Simulation summary

[HSE06] CsCuSe in Cmcm, under uniaxial strain of -1.2% in the [100] direction: computed smallest valence-to-conduction band gap at the same k-point = 2.779 eV, strain energy per atom = 0.277 meV per atom, σ_uniaxial (tensile > 0) = -0.194 GPa
[HSE12s] ordered Na2AgP0.5Sb0.5 in Amm2: computed smallest valence-to-conduction band gap at the same k-point = 1.162 eV, direction-averaged hole mass m_h (harmonic mean) = 0.498 m₀
[TASK] Mg2BeZn3Te6 in P3m1: computed smallest valence-to-conduction band gap at the same k-point = 2.838 eV
[PBEsol+D3(BJ)] CsMg4P2As in P4/mmm: computed smallest valence-to-conduction band gap at the same k-point = 1.131 eV
[r2SCAN] Pb3Sb2S4Te2 in R-3m: computed smallest valence-to-conduction band gap at the same k-point = 0.431 eV
[HSE06] lithium fluoroborate in Cmcm: computed smallest valence-to-conduction band gap at the same k-point = 10.86 eV
[HSE06] BaAu2SiTe3Se in P1: computed smallest valence-to-conduction band gap at the same k-point = 1.396 eV
[HSE06] CdZn3W4O16 in P2, +1% biaxial strain in the (100) plane: computed smallest valence-to-conduction band gap at the same k-point = 4.489 eV
[HSE12s] C2MgN2S2 in P2_1/c, at the lattice parameters of C2HgN2S2: computed smallest valence-to-conduction band gap at the same k-point = 4.346 eV
[DD-RSH-CAM] γ-elemental nitrogen, under an applied pressure of 1 GPa: computed smallest valence-to-conduction band gap at the same k-point = 14.10 eV [expt.: N2 (Pa-3): optical gap 8.5 eV (film, 6 K, VUV absorption)]
[SCAN+rVV10] Pb4SSe3 in Pmmm: computed smallest valence-to-conduction band gap at the same k-point = 0.510 eV
[PBEsol] RbCaSbI6 in P312, ε_biax = +1.5% in the (0001) plane: computed smallest valence-to-conduction band gap at the same k-point = 2.478 eV
[PBEsol] GaAl2BN4 in Pm: computed smallest valence-to-conduction band gap at the same k-point = 2.832 eV
[TM] B3 magnesium selenide, (111) plane strained biaxially by +2.4%, remaining dimensions unchanged: computed smallest valence-to-conduction band gap at the same k-point = 2.664 eV [expt.: unstrained MgSe (zinc blende, F-43m): band gap 4.05 eV (300 K)]
[r2SCANh] CdZn5S4Te2 in P3m1: computed smallest valence-to-conduction band gap at the same k-point = 1.208 eV
[LDA] ordered YSc0.5In0.5N2 in Cmmm, under an applied pressure of 5 GPa: computed smallest valence-to-conduction band gap at the same k-point = 0.745 eV
[r2SCAN] ordered Cd0.25Zn0.75S in P-4m2: computed smallest valence-to-conduction band gap at the same k-point = 2.234 eV [expt.: Cd0.25Zn0.75S (alloy, P63mc): band gap 3.2 eV (film, optical absorption)]
[r2SCAN] ordered In0.5Al0.5N in R3m: computed smallest valence-to-conduction band gap at the same k-point = 0.923 eV [expt.: In0.5Al0.5N (alloy, wurtzite, P63mc): optical gap 2.56 eV (film, sputtered on sapphire, degenerate n-type 10^20-10^21 cm-3, Burstein-Moss shifted)]
[HSE06] beta-cristobalite silicon dioxide in I-42d, ε_biax = +1.5% in the (100) plane: computed smallest valence-to-conduction band gap at the same k-point = 7.410 eV, strain energy per atom = 1.853 meV per atom, mean in-plane normal stress in the tension-positive convention = 1.603 GPa [expt.: unstrained SiO2 (P42/mnm): optical gap 8.75 eV (single crystal, 290 K, optical absorption threshold)]
[PBEsol+D3] NaKTe in P-62m: computed smallest valence-to-conduction band gap at the same k-point = 1.113 eV
[LDA] RbTaSBr4 in C2: computed smallest valence-to-conduction band gap at the same k-point = 1.815 eV
[GW (G0W0@HSE06)] ordered In0.6Ga0.2Al0.2N in R3m, (10-10) plane strained biaxially by +3%, remaining dimensions unchanged: computed smallest valence-to-conduction band gap at the same k-point = 0.868 eV
[evGW0@r2SCAN] HgGa2S2Se2 in C2, under an applied pressure of 1 GPa: computed smallest valence-to-conduction band gap at the same k-point = 2.496 eV
[HSE06] Rb2CuAgZn2Se4 in C2/m, -2.4% uniaxial strain along [100]: computed smallest valence-to-conduction band gap at the same k-point = 2.824 eV
[revM06] RbLaTl2I6 in R3 (remark: doubtful: it relaxed to a cell whose proportions differ from the given one's by over 8%): computed smallest valence-to-conduction band gap at the same k-point = 5.757 eV
[HSE06] ordered PtS0.75Se0.75Te0.5 in P3m1: computed smallest valence-to-conduction band gap at the same k-point = 1.288 eV
[HISS] CsRb2ReO4 in I-4: computed smallest valence-to-conduction band gap at the same k-point = 4.071 eV
[BLYP+D3(BJ)] Ba2MgS2Br2 in I4/mmm: computed smallest valence-to-conduction band gap at the same k-point = 2.845 eV
[HSE06] zinc-blende Si0.5Ge0.5 in F-43m: computed smallest valence-to-conduction band gap at the same k-point = 2.591 eV
[GW (G0W0@HSE06)] ordered In0.8Al0.2As in I-4, at the lattice parameters of In4AlP5: computed smallest valence-to-conduction band gap at the same k-point = 1.637 eV
[LDA] cubic boron monophosphide, under uniaxial strain of +1% in the [110] direction: computed smallest valence-to-conduction band gap at the same k-point = 3.314 eV [expt.: BP (F-43m): smallest direct gap 4.25 eV (film, photo- and electroreflectance)]
[B3PW91] Cu2CaGeSe4 in I-42m: computed smallest valence-to-conduction band gap at the same k-point = 2.063 eV